Simulation summary

At the r2SCAN level, LiTi4N4 (space group I4/m) shows a density of 4.46 g/cm³, an E_hull (compound itself excluded from the hull) of 54 meV atom⁻¹, an atomisation energy per atom of 6.06 eV/atom and a N(EF) of 0.35 per eV per atom.
According to r²SCAN+rVV10, CaLaAlO4 (space group I4mm) has a theoretical band gap of 3.40 eV.
At the r²SCAN+U level, MnZr(BO3)2 (space group R-3) shows a lowest optical phonon frequency at Γ of 163 cm-1.
At the r2SCAN level, Y4Ga3Si (space group Pmm2) shows an average vacancy-set energy of 2.18 eV.
According to RPBE, the MnP-type IrSi (011) surface (space group Pnma) (remark: on (011), with the saddle 0.10 eV below the gas) has a RPBE activation energy for H2O dissociation from the gas phase of 0.00 eV.
At the r2SCAN level, Sc5Ni2Bi (space group I4/mcm) shows a shear modulus μ of 16 GPa and a Young's modulus of 44 GPa.
According to r²SCAN+rVV10, ScIn3S6 (space group I41/amd) has a net spin moment of 0.00 Bohr magnetons per atom.
At the r2SCAN level, the ErTl7 (111) surface (space group Fm-3m) (remark: on the ErTl3 side of (111), next to Er) shows an E_ads(dissociated NH3, adjacent fragments, r2SCAN) of -0.28 eV.
According to r2SCAN, La6MoO12 (space group R-3) has an E_f of -3.44 eV/atom.
According to r²SCAN+rVV10, ordered ZnTe0.25Se0.75 (space group P-43m) has an average volume per atom of 23.8 Å³/atom.
According to vdW-DF-cx, Pb3Te2Br2 (space group R-3m) has a net spin moment of 0.00 Bohr magnetons per atom.
According to HSE06, TiW2O8 (space group C2/c) has an E_f of -2.28 eV/atom.
At the r2SCAN level, SmLuO3 (space group Pnma) shows an E_f of -3.77 eV/atom.
According to HSE06, β-Si3N4 has a theoretical minimum direct energy gap of 6.03 eV, a density of 3.21 g/cm³ and an E_hull (compound itself excluded from the hull) of -511 meV atom⁻¹. When it is measured, the density is 3.1 g/cm³ (β, ceramic, hot-pressed). When Si3N4 (Fd-3m) is measured, the band gap is 4.85 eV (powder, soft X-ray emission and absorption).
According to HSE06, Cd(C5H3O2N2)(N3) (space group P21/c) has a theoretical minimum direct energy gap of 3.62 eV.
At the r²SCAN with the RPA's correction level, a neutral boron vacancy in WC-type RuB shows a RPA-corrected boron vacancy formation energy of 1.68 eV.
At the r2SCAN level, CdAl4As4Se (space group R3m) shows an E_f of -0.64 eV/atom.
At the the study of a defect in HSE06 (with r²SCAN+rVV10's lattice and size correction) level, bismuth at the germanium position in ordered CdGeAs1.5P0.5 (space group C2) shows a depth of the defect donor level from the conduction band edge (HSE06 hybrid functional) of 0.02 eV and a HSE06 depth of the defect's deepest level from the nearer band edge of 0.02 eV.
According to an estimate of Ce³⁺'s light (r²SCAN+U ΔSCF and a learned potential's force constants, scaled to measurement), GdScGe2O7 (space group C2) has an estimated Eem (Ce³⁺, 5d→4f) of 3.33 eV.
At the r²SCAN+D4 level, β-V2O5 shows a net spin moment of 0.00 Bohr magnetons per atom.
According to r²SCAN+rVV10, Sr8As5Te (space group I-4) has a bulk modulus B0 of 41 GPa.
At the r²SCAN+rVV10 level, KLaTe2 (space group R-3m) shows a net spin moment of 0.00 Bohr magnetons per atom.
According to HSE06, AgMg2InS4 (space group Pmn21) (carriers: holes) has a smallest principal hole effective mass (HSE06) of 0.70 m₀, a maximum effective mass of holes over all directions with the HSE06 hybrid functional of 5.83 m₀, an assured m*_DOS,h (HSE06) of 2.16 m₀, a Nv*K* for holes (HSE06) of 1.6, an assured hole complexity factor calculated with the HSE06 hybrid functional of 1.6 and a smallest HSE06 direct gap between the top two valence bands near the band edge of 0.05 eV.
At the r²SCAN with independent particles and HSE06's gap, at long wavelengths level, Si6O11(C4H10N2)(OH)2 (space group C2/c) (gap: HSE06, wavelength: 589, thickness: 500) shows a static refractive index in the independent-particle approximation of 1.47 and a Δn(ω→0) in the IPA of 0.010.